DFT results

Calculations on vacancy-ordered double perovskite cesium hexaiodoplatinate(IV) with PBEsol yield a Hill-averaged Poisson ratio of 0.269, a speed of sound (longitudinal, polycrystalline) of 1.836 km s⁻¹, a polycrystalline transverse sound velocity of 1.032 km s⁻¹ and an elastic-constant Debye temperature T_D of 100.0 K. With revPBE, we obtain for NbRh3 (Pm-3m) a volume of 15.0 Å³/atom. In experiments on it, the volume is 14.34 Å³/atom (diffraction). With LDA, we obtain for Heusler LiPd2Ge (Fm-3m) a compression modulus of 156 GPa. With TASK, we obtain for tetragonal Sr2ZnN2 (No. 139) (+2.25% biaxial strain in the (001) plane, other dimensions held) (remark: doubtful) an orientationally averaged effective hole mass (harmonic average) of 1.033 m_0. With PBE, we obtain for HAlO2 (Pmn21) a calculated minimum direct energy gap of 6.147 eV. With PBEsol, we obtain for tetragonal K2PdBr4 (dipotassium tetrabromopalladate) (No. 123) (+1% uniaxial strain along [001]) (remark: doubtful) an orientationally averaged effective hole mass (harmonic average) of 3.392 m_0. With PBEsol, we obtain for AlB2-type vanadium diboride (No. 191) an a of 2.981 angstrom, a lattice constant c of 2.986 angstrom, a calculated density of 5.242 g/cm^3, a mean nearest-neighbour distance of 1.907 angstrom and an avg. distance from V to its 12 NNs of 2.279 angstrom. When it is measured, a = 2.998, c = 3.055 Å (C32 (AlB2 type)) and the density is 5.1 g/cm³ (hexagonal, theoretical density). Calculations on tetragonal Na2HgO2 (No. 139) (at 7.5 GPa) with PBEsol (remark: doubtful) yield a shortest O–neighbor distance in the first coordination shell of 1.974 angstrom and a longest O–X distance (X = first-shell neighbor) of 1.974 angstrom. Calculations on tetragonal TiW2Al (No. 123) with r²SCAN yield a D(E) averaged from about 0.2 eV below to about 0.2 eV above E_F of 0.612 states/eV per atom, an average band velocity magnitude at E_F of 4.398 10⁵ m/s, a G_H of 89.16 GPa, a Young's modulus (Voigt–Reuss–Hill average) of 231.2 GPa, a second-order elastic constant C11 of 266.3 GPa and a second-order elastic constant C12 of 168.7 GPa. Calculations on tetragonal W7Ti (No. 115) with PBEsol yield a D(E) averaged from about 0.2 eV below to about 0.2 eV above E_F of 0.657 states/eV per atom. With PBEsol+D3(BJ), we obtain for ZnSiN2 (R3m) (+1.5% biaxial strain in the (0001) plane) a calculated minimum direct energy gap of 0.577 eV. Calculations on rock-salt zirconium(IV) carbide (No. 225) with PBE yield a volume of 13.0 Å³/atom. Experimentally, it has a volume of 12.98 Å³/atom (298 K, diffraction). With revPBE, we obtain for antifluorite Mg2Sn (Fm-3m) (at 2 GPa) a minimum optical phonon frequency ω_min at the Γ point (imaginary modes negative) of 195.7 cm-1. Calculations on tetragonal TaIrNiAl (No. 99) with r²SCAN yield a compression modulus of 233 GPa. Calculations on Mo2CSi (Pmm2) with r²SCAN yield a ΔE_f of -0.01 eV atom⁻¹. Calculations on hexagonal lanthanum sesquioxide (No. 164) (-2.4% uniaxial strain along [0001]) with PBE0@PBE yield a calculated minimum direct energy gap of 6.550 eV. Measurements on La2O3 (C-form, Ia-3) find an optical gap of 5.6 eV (film, onset of strong absorption, UV absorption edge). With PBEsol, we obtain for B2 PdCu (No. 221) (-2.4% biaxial strain in the (001) plane) (remark: doubtful) a D(E) averaged from about 0.2 eV below to about 0.2 eV above E_F of 0.736 states/eV per atom. With PET-OMat-S (machine-learned potential), we obtain for tetragonal Ru2GeSi (No. 123) a ΔE_f of -0.41 eV atom⁻¹. With WC, we obtain for rock-salt titanium(III) nitride (No. 225) (at 2.5 GPa) a D(E) averaged from about 0.2 eV below to about 0.2 eV above E_F of 0.401 states/eV per atom and an average band velocity magnitude at E_F of 7.332 10⁵ m/s. Calculations on tetragonal ZrNbCN (No. 109) with PBEsol yield a compression modulus of 282 GPa. Calculations on LaRh2Si2 (I4/mmm) with r²SCAN yield a volume of 17.6 Å³/atom. Calculations on AlB2-type niobium diboride (No. 191) (+1% biaxial strain in the (11-20) plane) with r²SCAN yield a volume of 9.4 Å³/atom. Calculations on LiBaSb (P63/mmc) with LDA yield a volume of 29.8 Å³/atom. In experiments on it, the volume is 31.22 Å³/atom (293 K, diffraction). With PBEsol, we obtain for CaF2 (Fm-3m) (at 2 GPa) a volume of 13.0 Å³/atom. In the lab, CaF2 (Fm-3m) at ambient pressure shows a volume of 13.59 Å³/atom (diffraction).